Calculated properties

Crystal & Space group & Case & measured & Theory & Remark & Result \\
\hline
MgCd3S4 & R3m & -1.5% biaxial strain in the (10-10) plane & - & HSE06 & - & lattice parameter c 39.77 Å; ρ_calc 4.163 g/cc; mean nearest-neighbor separation 2.497 Å; shortest center-to-vertex distance in the Mg coordination polyhedron 2.431 Å; maximum first-shell bond length around magnesium 2.489 Å; strain perpendicular to the (10-10) plane 1.578 % \\
In6SbPTe4 & #12 & - & - & HSEsol & - & V/N 27 Å³ per atom \\
ordered Mg0.5Zn0.5Ga3 & #123 & - & - & HSE06 & - & frequency of the lowest Γ-point optical mode (negative values denote imaginary frequencies) 36.95 cm^-1 \\
ordered Sc0.5In0.5N & #8 & - & - & PBEsol & - & polycrystalline shear modulus in the Voigt-Reuss-Hill approximation 41.19 GPa; E_Hill 112.2 GPa; Voigt-Reuss-Hill Poisson ratio ν_VRH 0.362; aggregate compressional wave velocity V_P 5.997 km s⁻¹; polycrystalline transverse sound velocity 2.788 km s⁻¹ \\
Ni-Al compound NiAl4 & #166 & - & - & PBEsol & - & product of resistivity and electron mean free path along the c direction 7.306 10⁻¹⁶ Ω m² \\
Zn-Al compound Zn3Al & #44 & - & - & HSE06 & - & frequency of the lowest Γ-point optical mode (negative values denote imaginary frequencies) 64.82 cm^-1 \\
In2Si2Te3S3 & #8 & - & - & HSE06+D3(BJ) & - & polycrystalline shear modulus in the Voigt-Reuss-Hill approximation 21.29 GPa; E_Hill 53.58 GPa; frequency of the highest optical mode at Γ in the computed cell 557.8 cm^-1; ΔH_mix relative to InSiTe3 (P-31m) and InSiS3 (P-31m) 21.50 meV per atom; Voigt-Reuss-Hill Poisson ratio ν_VRH 0.258 \\
rutile GeO2 & P42/mnm & - & band gap = 4.68 eV (rutile, 10 K, optical absorption) & GW (G0W0 from r2SCAN) & - & calculated direct gap E_g,dir 4.303 eV \\
Au2CdGeSe2Te2 & Fmm2 & on the lattice of Ag2CdGeSe2Te2 & - & r2SCAN+rVV10 & - & mean density of states in a window of roughly ±0.2 eV centred on E_F 0.082 states/eV per atom \\
K2ZnGeCl6 & #146 & - & - & PBEsol & doubtful: two programs disagree under PBEsol & V/N 31 Å³ per atom \\
indium tungsten oxide (In2WO6) & #162 & - & - & PBEsol & doubtful & average electron effective mass 0.80 m₀ \\
Li-Nb-Rh-Ga compound LiNbRhGa & #216 & - & - & PET-OMat-S (machine-learned potential) & - & bulk modulus B_0 146 GPa \\